We ran HSE06 on Ti₄CoSe₈ (C2/m, monoclinic) and found that its magnetic moment per atom is 0.1 μB/atom.

When LaPdAl (Pnma, orthorhombic) is calculated with PBEsol, the bulk modulus K is 85 GPa.

When CrTi₂NbN₄ (C2/m, monoclinic) is calculated with BLYP (remark: doubtful: it includes the strain energy of another functional's geometry), the E_f is -1.3 eV atom⁻¹.

When La₅Ag₄Al (P4/mmm, tetragonal) is calculated with r2SCAN, the atomic volume is 28 Å^3/atom.

We ran MACE-MPA-0+D3(BJ) (machine-learned potential) on Ga2Al3B3N8 (P-6m2) (remark: without LO-TO splitting) and found that its highest phonon wavenumber at q = 0 (without LO–TO splitting) is 1134 cm-1.

We ran r2SCAN on Ta3Nb4Co6 (R-3m) (+1.5% biaxial strain in the (0001) plane) and found that its cell length a is 5.030 angstrom, its lattice constant c is 25.50 angstrom, its mass per unit volume is 11.31 g/cm^3, its average nearest-neighbor distance is 2.531 angstrom, its min. Co–1NN distance is 2.449 angstrom and its d_max from Co to its first coordination shell is 3.027 angstrom.

When TaMoC₂ (P-6m2, hexagonal) is calculated with HSE06, the mean density of states in a window of roughly ±0.2 eV centred on E_F is 0.383 states/eV per atom, the ⟨v_F⟩ is 4.551 10⁵ m/s, the modulus of rigidity (Hill average) is 204.6 GPa, the E_Hill is 513.6 GPa, the C11 is 599.9 GPa and the C12 is 236.5 GPa.

When Fe₃Se₄ (Fd-3m, cubic) is calculated with optB86b-vdW (remark: not the ground state; doubtful: the result may owe much to the strain of another method's geometry), the mean density of states in a window of roughly ±0.4 eV centred on E_F is 1.400 states/eV per atom, the spin polarisation near the Fermi level is -49.65 % and the maximum local spin moment is 2.494 Bohr magnetons. In experiments on Fe3Se4 (C2/m), the ordered moment is 2.89 μB (for Fe, on one of the two iron sites, at 4.2 K, by neutron diffraction).

We ran PET-OMat-S (machine-learned potential) on BaAu₂As₂ (P2₁/m, monoclinic) and found that its modulus of rigidity (Hill average) is 22.68 GPa, its E_Hill is 61.24 GPa, its Voigt-Reuss-Hill Poisson ratio ν_VRH is 0.350, its longitudinal sound speed in the polycrystalline material is 3.217 km s⁻¹, its transverse sound velocity v_t of the polycrystalline aggregate is 1.545 km s⁻¹ and its Debye temperature from elastic constants is 179.8 K.

We ran r2SCAN+rVV10+SOC on Y2RuZnC (P4/mmm) (remark: doubtful: it includes the strain energy of another functional's geometry) and found that its E_f is -0.5 eV atom⁻¹.

We ran r2SCAN on Sr₄Hf₄O₁₁ (Amm2, orthorhombic) and found that its mass per unit volume is 7.584 g/cm^3, its average nearest-neighbor distance is 2.176 angstrom, its cell length a is 8.255 angstrom, its b-axis length is 8.090 angstrom, its lattice constant c is 8.133 angstrom and its Hf-site bond distance averaged over the first neighbor shell is 2.065 angstrom.

We ran r2SCAN+D3(BJ) on BaAs₂F₈ (C2/m, monoclinic) and found that its electron effective mass m* is 1.59 m₀.